| crystal | space group | method | volume per atom [Å^3/atom] | experimental value |
|---|---|---|---|---|
| Cs1 H6 Rb5 | C2/m | r²SCAN+rVV10 | 27.1 | - |
| Ga1 S3 Se4 Y8 | R-3m | r²SCAN | 23.2 | - |
| Cs1 O4 Pu1 Tl1 | Imma | r²SCAN+U | 21.5 | - |
| Fe1 Ni2 Pd6 | Fmmm | r²SCAN | 13.8 | - |
| Au6 Hf1 Sc5 | Immm | r²SCAN | 19.5 | - |
| iron monoaluminide | Cmmm | r²SCAN | 12.8 | FeAl (Pm-3m): volume 12.32 Å³/atom (diffraction) |
| Ag1 Cs2 I6 Sc1 | Fm-3m | r²SCAN+rVV10 | 40.3 | - |
| In1 Rh2 Te1 | P2₁/c | r²SCAN | 18.9 | - |
| Fe4OF7 | P21 | r²SCAN+U | 11.9 | - |
| Na3 S6 Ti2 U1 | C2/m | r²SCAN | 20.1 | - |
| C9H14Cl3HgN | Ama2 | r²SCAN+rVV10 | 11.4 | - |
| C₁₄H₁₄O₂S₂ | P-1 | r²SCAN+rVV10 | 9.7 | volume 10.43 Å³/atom (298 K, diffraction) |
| In3HfF9 | Cc | r²SCAN | 19.0 | - |
| Pt2 Sn1 Sr2 | Immm | r²SCAN | 25.1 | - |
| rhenium dioxide trifluoride | P2₁/c | r²SCAN+rVV10 | 13.1 | - |
| Sb2 Sn1 Zr5 | I4/mcm | r²SCAN | 22.3 | - |
| Ga2 Sr3 Zn4 | C2/m | r²SCAN | 24.1 | - |
| Hg1 Sr1 | Pm-3m | r²SCAN | 31.2 | volume 30.16 Å³/atom (diffraction) |
| Ca3Ni2Ga4 | C2/m | r²SCAN | 20.2 | - |
| Ac1 Ag1 Se3 Sr1 | P2₁/m | r²SCAN+rVV10 | 29.6 | - |
| BaRhPt2In4 | R-3m | r²SCAN | 23.1 | - |
| Ba1 In1 La1 | P4/nmm | r²SCAN | 41.2 | - |
| Am1 Cs2 S3 | C2/m | r²SCAN+rVV10 | 32.4 | - |
| Bi1 Ti8 | I4/mmm | r²SCAN | 18.0 | - |